{"formula": "Cs2F6NaNi", "sg": "C2/m, #12", "xc": "r2SCAN+U", "Curie–Weiss temperature [K]": -0.12}
{"formula": "potassium pyruvate (C3H3KO3)", "sg": "P21/c, #14", "xc": "r2SCAN+rVV10", "average volume per atom [Å³/atom]": 12.0, "lab value": "volume = 12.86 Å³/atom (diffraction)"}